First-principles data

Formula; Space group; System; Functional; Remark; Result; expt.
α-P3N5; #15; As_N (site 2 of 3), substituted fraction x = 1/20; PBE0; -; "calculated maximum gap around the Fermi energy 5.221 eV; calculated gap between the highest occupied and lowest unoccupied levels 5.221 eV"; P3N5 (amorphous): optical gap 5.1 eV (film, approximate value)
La2Rh3ZnSi4; P-4m2; Au substituting for Rh (5-fold site), 1 in 12; optB88-vdW; doubtful: it includes the strain energy of another functional's geometry; energy of substitution 0.77 eV; -
MgYAuAg; -; (110) film, about 7 Å thick; HSEsol; -; workfunction 3.44 eV; -
La3CdAlS7; P63; neutral S vacancy (site 3 of 3), 24-atom cell, from the pure elements; r2SCAN meta-GGA; -; E_form 4.02 eV; -
strontium platinum oxide (SrPtO3); #63; -; BEEF-vdW; -; electron effective mass m* 1.36 m0; -
rubidium potassium thallium chloride (RbK2TlCl4); #10; Se_Cl (next to 3 K, 1 Rb and 2 Tl), substituted fraction x = 1/16; DFT (PBEsol); -; energy of substitution 2.97 eV; -
Zn2OSe(110) slab; #122; thickness t = 7.2 Å; HSE06 hybrid DFT; -; "average distance from each atom to its closest neighbor 2.046 Å; distance between the top and bottom atomic planes of the slab 6.115 Å; shortest interatomic contact 1.872 Å"; -
Sr2PdAg3Ga4 intermetallic; #115; -; PET-MAD-S 1.6 (machine-learned potential); -; cell volume per atom 21.4 A^3/atom; -
Rh3Ga intermetallic; #139; (100) face, thickness t = 7.7 Å; DFT-LDA; -; workfunction 5.21 eV; -
copper phosphide (Cu8P); #139; (100) face, thickness t = 7.6 Å; r2SCAN meta-GGA; -; "average distance from each atom to its closest neighbor 2.404 Å; distance between the top and bottom atomic planes of the slab 6.177 Å; shortest interatomic contact 2.282 Å"; -
YSc2Al intermetallic; #123; Hf_Y, substituted fraction x = 1/8; HISS; -; DOS within ~0.4 eV of EF 0.972 states/eV per atom; -
TiSiSb(100) slab; #129; thickness t = 9.0 Å; HSE06 hybrid DFT; doubtful: the k-mesh, or the interpolation on it, may be too coarse; DOS within ~0.2 eV of EF 0.531 states/eV per atom; -
zirconium zinc nitride (Zr2ZnN); #63; -; r2SCAN meta-GGA; -; cell volume per atom 15.6 A^3/atom; -
VHg2Ga; P4/mmm; -; DFT-LDA; -; DOS within ~0.4 eV of EF 0.860 states/eV per atom; -
La4GeP2; Cmcm; (110) surface, 8.1 Å film; DFT (PBEsol); -; DOS within ~0.2 eV of EF 0.779 states/eV per atom; -
Nb6MoRu; I4/mmm; -; DFT (PBEsol); -; lowest optical phonon frequency at Γ (imaginary shown as negative) 138.8 1/cm; -
Au3Ag12In intermetallic; #123; V_Au^{0} (site 1 of 2), 32-atom cell, chemical potentials of the pure elements; r2SCAN meta-GGA; -; E_form 1.05 eV; -
lithium bromide (LiBr); #136; Se_Br, substituted fraction x = 1/16; BEEF-vdW; doubtful: it includes the strain energy of another functional's geometry; energy of substitution 2.81 eV; -
Fe5Pt4 intermetallic; #139; -; r2SCAN meta-GGA; -; magnetic moment 1.85 μB per atom; -
Sc8CS4; #166; C_i^{0}, 26-atom cell, chemical potentials of the pure elements; MACE-MPA-0 (machine-learned potential); -; E_form -1.83 eV; -
Cu3SbSe4; #25; -; OFR2; -; calculated band gap 0.00 eV; Cu3SbSe4 (I-42m): band gap 0.29 eV (roughly, a direct gap, at room temperature, by diffuse reflectance, on a polycrystal)
In2Al; C2/c; (001) surface, 8.9 Å film; MGGAC; doubtful; DOS within ~0.2 eV of EF 0.383 states/eV per atom; -
K2TiO3; Cmcm; Zr substituting for Ti, 1 in 6; HSE06 hybrid DFT; -; energy of substitution 0.00 eV; -
FePd6Zn5; C2/m; -; r2SCAN meta-GGA; -; shortest interatomic contact 2.617 Å; -